Calculated properties

SrBiS2F, freestanding sheet by DFT-PBEsol => heat of formation -1.79 eV atom⁻¹
NiAs-type NbS by PET-OMat-S (machine-learned potential) => volume 16.1 Å^3/atom [experimental value: volume = 15.42 Å³/atom (diffraction)]
ordered HgS0.8Te0.2 (space group I-4m2), +3% biaxial strain in the (100) plane by Stillinger-Weber (force field) => volume 27.3 Å^3/atom
PdNi3Ti2Si2 (space group Pmm2) by DFT-PBEsol => calculated density 7.254 g/cc, mean nearest-neighbour distance 2.503 angstrom, lattice parameter along the a axis 3.910 angstrom, cell length b 3.924 angstrom, c 6.482 angstrom, d_avg (Ti site to first-shell neighbours) 2.534 angstrom
MgPd3 (space group Cmmm) by DFT-PBE => volume 15.6 Å^3/atom
HfNb2Mo3N6 (space group P-6m2), P-6m2 order with 0% unlike pairs by PET-OMAD-S (machine-learned potential) => energy difference ΔE with respect to the P3m1 ordered configuration -5.089 meV/atom
Bi2SSeTe (space group R3m), -1% biaxial strain in the (0001) plane by PBE+D3(BJ) => ΔE vs. the undeformed cell 1.523 meV/atom, half-trace of the in-plane stress tensor (compression negative) -0.842 GPa
ZnSn2GeO4 (space group Cm) by SCAN => directionally averaged hole effective mass (harmonic mean) 2.452 m0